Calculated properties

| crystal | space group | case | measured | method | result |
|---|---|---|---|---|---|
| Zr3O | R-3c | C substitutional on O, substituted fraction x = 1/8 | - | DFT-PBE | lattice constant a 5.663 Å; lattice constant c 15.71 Å; mean distance from the doped site to its 6 nearest neighbours 2.269 Å; change in volume per atom 0.638 % |
| InGaAlAs3 | P3m1 | Zn substitutional on Al (site 2 of 2), doped with 12.5% zinc | - | DFT-PBEsol | lattice constant a 4.089 Å; lattice constant c 20.35 Å; mean distance from the doped site to its 4 nearest neighbours 2.455 Å; change in volume per atom -0.351 % |
| InGaSSe | - | Pb substituting for In in a sheet, 1 in 9 | - | DFT-PBEsol | lattice constant a 3.799 Å; height between the outermost atoms 5.129 Å; mean distance from the doped site to its 4 nearest neighbours 2.748 Å; change in area per atom 1.204 % |
| Co2NiSi6 | P-3m1 | Fe substituting for Co, 25% Fe | - | DFT-PBEsol | lattice constant a 3.763 Å; lattice constant c 9.272 Å; mean distance from the doped site to its 8 nearest neighbours 2.301 Å; change in volume per atom 0.306 % |
| BiI3 | - | sheet | - | DFT-PBE | lattice constant a 7.831 Å; mean distance to the nearest neighbour 3.120 Å; height between the outermost atoms 3.645 Å; mean distance from Bi to its 6 nearest neighbours 3.120 Å |
| α-GaGeTe | - | - | a = 4.048, c = 34.734 Å (alpha, trigonal layered, 300 K, powder XRD), density = 5.46 g/cm³ (rhombohedral, calculated from lattice parameters, X-ray) | PBE+D3(BJ) | lattice constant a 4.070 Å; lattice constant c 34.61 Å; density 5.418 g/cm³; mean distance to the nearest neighbour 2.521 Å; mean spacing of the layers 11.54 Å |
| NiZnSe2 | R-3m | Ga substitutional on Zn, -1.6% (0001) biaxial strain ({111} of the parent cubic lattice), 1 out of 7 replaced | - | DFT-PBE | lattice constant a 3.573 Å; lattice constant c 18.66 Å; mean distance from the doped site to its 6 nearest neighbours 2.729 Å; change in volume per atom 0.504 % |
| Li9Al4 | P-1 | Ge substitutional on Al (site 1 of 2), substituted fraction x = 1/8 | - | DFT-PBEsol | lattice constant a 4.407 Å; lattice constant b 5.307 Å; lattice constant c 9.515 Å; mean distance from the doped site to its 14 nearest neighbours 2.902 Å; change in volume per atom -1.676 % |
| In2Ga3PAs4 | Cm | - | - | DFT-PBEsol | lattice constant a 7.093 Å; lattice constant b 4.095 Å; lattice constant c 16.91 Å |
| ordered Ga0.8Al0.2N | R3m | Cd substitutional on Ga (site 2 of 4), substituted fraction x = 1/16 | - | DFT-PBEsol | lattice constant a 3.174 Å; lattice constant c 39.09 Å; mean distance from the doped site to its 4 nearest neighbours 2.153 Å; change in volume per atom 1.658 % |
| fcc Pt | - | substitutional Cu, substituted fraction x = 1/27 | - | DFT-PBE | lattice constant a 3.957 Å; mean distance from the doped site to its 12 nearest neighbours 2.765 Å; change in volume per atom -0.775 % |
| anatase-type ZrO2 | - | - | - | DFT-PBEsol | lattice constant a 4.000 Å; lattice constant c 10.65 Å |
| Si2N2O | Cmc21 | Cl substituting for O, 1 in 6 | - | DFT (LDA) | lattice constant a 9.217 Å; lattice constant b 5.496 Å; lattice constant c 4.840 Å; mean distance from the doped site to its 2 nearest neighbours 2.205 Å; change in volume per atom 3.651 % |
| In2AlN3 | P-3m1 | - | - | DFT-PBEsol | lattice constant a 3.140 Å; lattice constant c 15.56 Å |
| GeSi2O6 | C2 | - | - | DFT-PBE | lattice constant a 8.806 Å; lattice constant b 5.004 Å; lattice constant c 5.576 Å |
| wurtzite GaN | P63mc | S substitutional on N, -0.75% biaxial strain in the (0001) plane, 1/18 doping | - | DFT-PBEsol | lattice constant a 3.159 Å; lattice constant c 5.330 Å; mean distance from the doped site to its 4 nearest neighbours 2.255 Å; change in volume per atom 2.373 % |